At the r²SCAN level, the (100) surface of orthorhombic sodium trithiophosphate (Na3POS3) (Cmc21) (Na termination above S, from the bulk band edges) shows an ionization energy of 5.52 eV.
At the HSE06 level, the (10-1) surface of Sb2Se3 (P21/m) (ending in Se over SbSe2, from the bulk band edges) shows an ionization energy of 4.84 eV. As measured, Sb2Se3 (orthorhombic, Pbnm setting, Pnma) has an ionisation energy of 5.13 eV ((100) face, XPS valence band edge and secondary electron cut-off).
According to HSE06, the (10-10) surface of hexagonal Ga4BaO7 (P63/m) (BaGa2O4 termination above Ga4O6, from the bulk band edges) has an ionization energy of 7.34 eV.
According to r2SCAN+rVV10, the (112) surface of tetragonal BiCa2Ba2SbS (I4mm) (a half layer of Ca termination above Ba and Sb, from the bulk band edges) has an ionization energy of 2.66 eV.
At the HSE06 level, the (100) surface of fresnoite (TiBa2Si2O8) (O termination above Ba, from the bulk band edges) shows an ionization energy of 7.35 eV.
According to HSE06, the (010) surface of monoclinic SrP2 (P21/c) (a half layer of Sr termination above P, from the bulk band edges) has an ionization energy of 3.21 eV.
According to HSE06, the (010) surface of monoclinic Zn3Te2Se (Cc) (Zn termination above 2 Te, from the bulk band edges) has an ionization energy of 5.75 eV.
At the HSE06 level, the (100) surface of cubic magnesium hexafluorozirconate (a half layer of F termination above MgZrF4, from the bulk band edges) shows an ionization energy of 11.87 eV.
According to HSE06, the (001) surface of monoclinic In2Zn3O6 (P21/m) (3 O termination above 3 Zn, from the bulk band edges) has an ionization energy of 7.24 eV.
At the r2SCAN+U level, the (10-11) surface of rhombohedral PtMn2Ba3O9 (R-3m) (a half layer of BaO termination above Ba, from the bulk band edges) shows an ionization energy of 4.14 eV.
According to r²SCAN, the (100) surface of cubic Mg6GeO8 (Fm-3m) (O termination above Mg4O2, from the bulk band edges) has an ionization energy of 5.99 eV.
At the HSE06 level, the (10-1) surface of monoclinic C8H12Li2N2O13 (P21/m) (O termination above 2 H, from the bulk band edges) shows an ionization energy of 8.05 eV.
According to r²SCAN, the (10-10) surface of trigonal strontium magnesium tantalate (Sr3MgTa2O9) (P-3m1) (a half layer of SrMgO termination above 2 O, from the bulk band edges) has an ionization energy of 5.11 eV.
At the HSE06 level, the (100) surface of orthorhombic AgPS (Pnma) (S termination above Ag, from the bulk band edges) shows an ionization energy of 4.96 eV.
At the HSE06 level, the (101) surface of orthorhombic Cu5CsSe3 (Pmma) (Cu termination above Se, from the bulk band edges) shows an ionization energy of 4.17 eV.
According to r²SCAN, the (101) surface of MgSb2O6 (P42/mnm) (ending in half a plane of O over half a plane of Mg, half a plane of O and O, from the bulk band edges) has an ionization energy of 7.66 eV.